Calculated properties

Calculations on Na2CuFeO4 (No. 10) with r2SCAN+U yield a largest atomic moment of 3.71 μB, a magnetisation of 0.00 T, a size of the spin polarisation at Fermi level of 0.00 % and a lead of parallel spins over the best other order of -9 meV per magnetic atom.

With r2SCAN, we obtain for Sr2LaBiO6 (P21/c) a volume of 16 Å³ per atom.

Measurements on CdIn2Te4 (I-4) find a thermal conductivity of 1.2 W/(m K) (300 K). With r2SCAN+rVV10, we obtain for defect chalcopyrite CdIn2Te4 a lattice thermal conductivity along a at 300 K by the Boltzmann equation in r2SCAN of 2.55 W/(m K), a lattice thermal conductivity along b at 300 K by the Boltzmann equation in r2SCAN of 2.55 W/(m K), a lattice thermal conductivity along c at 300 K by the Boltzmann equation in r2SCAN of 2.83 W/(m K), a free path beyond which half of the heat is carried at 300 K by the Boltzmann equation in r2SCAN of 54.2 nm, a mean lattice thermal conductivity with one isotope of each element at 300 K by the Boltzmann equation in r2SCAN of 2.67 W/(m K) and a share of the heat-carrying phonons' scattering that is by four-phonon collisions at 300 K by the Boltzmann equation in r2SCAN of 14.0 %.

Calculations on a (101)-oriented surface of RuIr2 (No. 71) with r2SCAN yield a surface energy of 2.6 J/m².

With r2SCAN+U, we obtain for SnV3O9 (No. 2) a calculated band gap of 1.6 eV.

Calculations on Ag2CdSnTe2Se2 (No. 42) with Boltzmann equation in r2SCAN+rVV10 (remark: without scattering by electrons) yield a ratio of the lattice thermal conductivity in r2SCAN with dispersion forces at 300 K in the best direction to that in the worst of 1.6, a lattice thermal conductivity in r2SCAN with dispersion forces at 300 K in the worst direction of 0.45 W/(m K) and a mean lattice thermal conductivity at 300 K by the Boltzmann equation in r2SCAN of 0.59 W/(m K).

With r2SCAN, for the best-conducting or the mean polarisation, we obtain for La3Ge7 (No. 65) an energy of the lowest plasmon for the best-conducting or the mean polarisation of 14.70 eV.

With Boltzmann equation in r2SCAN, we obtain for Ca3Al2O6 (No. 161) (temperature: 300) a mean lattice thermal conductivity at 300 K by the Boltzmann equation in r2SCAN of 1.60 W/(m K), a lattice thermal conductivity in r2SCAN at 300 K in the worst direction of 1.59 W/(m K), a ratio of the lattice thermal conductivity in r2SCAN at 300 K in the best direction to that in the worst of 1.03, a mean width of the phonons, as a share of their frequency, in r2SCAN at 300 K of 4.4 % and a share of the lattice thermal conductivity that is tunnelling between modes at 300 K by the Boltzmann equation in r2SCAN of 62.55 %.

With derived from AMSET without the carriers' screening of phonons (r2SCAN's bands fitted to HSE06's, with spin-orbit coupling), and from the phonons' Boltzmann equation (r2SCAN+rVV10), we obtain for CaMg5Sb4 (P-3m1) a peak figure of merit with holes at 900 K for the lattice scaled from 300 K of 0.63.

Calculations on RbCd4As3 (No. 166) with r2SCAN yield a formation energy of -0.4 eV per atom.

With r2SCAN, we obtain for MgV4Ru5 (No. 123) a bulk modulus of 212 GPa.

In experiments on Hf5Rh2In4 (Pbam), the volume is 19.88 Å³/atom (diffraction). With r2SCAN, we obtain for Hf5Rh2In4 (No. 55) a volume of 20 Å³ per atom.

With r2SCAN, we obtain for Zr5CrSb2 (No. 140) a largest atomic moment of 2.84 μB, a magnetisation of 0.00 T, a size of the spin polarisation at Fermi level of 0.00 % and a lead of parallel spins over the best other order of -79 meV per magnetic atom.

With r2SCAN+rVV10, we obtain for a (10-12)-oriented surface of TbAl2Ge2 (No. 164) a work function of 4.2 eV.

Calculations on Cd2AsI (No. 122) (temperature: 300) with Boltzmann equation in r2SCAN yield a mean lattice thermal conductivity at 300 K by the Boltzmann equation in r2SCAN of 0.60 W/(m K), a lattice thermal conductivity in its worst direction at 300 K by the Boltzmann equation in r2SCAN of 0.59 W/(m K), a ratio of the best direction's lattice thermal conductivity to the worst's at 300 K by the Boltzmann equation in r2SCAN of 1.05, a mean width of the phonons, as a share of their frequency, at 300 K by the Boltzmann equation in r2SCAN of 7.10 % and a share of the lattice thermal conductivity that is tunnelling between modes at 300 K by the Boltzmann equation in r2SCAN of 20.00 %.

Calculations on the (110) surface of CaMnSnO4 (Imma) with r2SCAN+U yield a surface energy of 1.0 J/m².

With r2SCAN, we obtain for the (213) surface of LaOsGe3 (I4mm) a surface energy of 1.3 J/m².

Calculations on LiSb2Te4 (No. 166) with Eliashberg theory (on r2SCAN's linear response, with PBEsol's spin-orbit correction) yield a product of λ and the phonons' mean square energy in r2SCAN, with any correction for spin-orbit coupling of 52 meV² and a logarithmic mean energy of the phonons that couple in r2SCAN, with any correction for spin-orbit coupling of 8.0 meV.

With phonons alone in PBEsol, at 300 K, we obtain for Sc4S3 (No. 65) a mean free path of electrons at 300 K of 6.2 nm.

With HSE06, we obtain for CsCuCdS2 (No. 119) a calculated band gap of 2.3 eV.

With r2SCAN+rVV10, we obtain for ordered Mg0.75Zn0.25O (No. 31) a volume of 12 Å³ per atom.

With phonons at Γ and the response to a field (r2SCAN), we obtain for Cu2MgBr4 (No. 121) a static permittivity, as AMSET was given it of 5.6 and a polar phonon's effective energy of 22 meV.

Calculations on Tl2Sc3Te6 (No. 12) with r2SCAN+rVV10 yield a formation energy of -1.1 eV per atom.

With r2SCAN with independent particles and HSE06's gap, where absorption reaches 1 per μm, we obtain for InGa2Sb3 (Cc) a photon energy at which absorption reaches 1 per μm of 0.98 eV.

With r2SCAN+rVV10 with the gap of HSE06, with independent particles, we obtain for orthorhombic Bi2Se3 (No. 62) a film's extinction coefficient k at 193 nm of 1.87 and a film's refractive index n at 193 nm of 0.82.

Calculations on NiPdSi2 (P21/m) with linear response in r2SCAN yield an electron-phonon coupling λ of 0.33.

With the Boltzmann equation for a metal (on r2SCAN's electron-phonon coupling, with PBEsol's spin-orbit correction), we obtain for TaW (No. 227) a mean free path of electrons at 300 K in r2SCAN, with any correction for spin-orbit coupling of 9.6 nm, a phonon-limited resistivity at 300 K in r2SCAN, with any correction for spin-orbit coupling of 7.67 μΩ cm, a resistivity at 300 K of a square wire 8 nm wide in r2SCAN, with any correction for spin-orbit coupling of 16.4 μΩ cm, a Drude lifetime of the electrons at 300 K in r2SCAN, with any correction for spin-orbit coupling of 10.9 fs, a ratio of the highest to the lowest resistivity by direction in r2SCAN, with any correction for spin-orbit coupling of 1.00 and a phonon-limited resistivity at 300 K along the best direction in r2SCAN, with any correction for spin-orbit coupling of 7.67 μΩ cm.

Calculations on CuSi2P3 (No. 9) with r2SCAN yield a bulk modulus of 105 GPa.

With r2SCAN, we obtain for Mn5Ge (No. 65) a bulk modulus of 73 GPa.

Calculations on BaRh6B4 (P6/mmm) with fully quasi-harmonic phonons in HSE06 (with r2SCAN's k-mesh correction) yield a mean linear thermal expansion at 300 K in the full quasi-harmonic approximation by HSE06 of 8.0 10⁻⁶/K.

As measured, KTlCl4 (I41/a) has a volume of 30.33 Å³/atom (diffraction). Calculations on KTlCl4 (No. 88) with r2SCAN+rVV10 yield a volume of 29 Å³ per atom.

With r2SCAN+rVV10, we obtain for a (10-1)-oriented surface of NaTl3Te2 (No. 12) an ionization energy of 4.0 eV.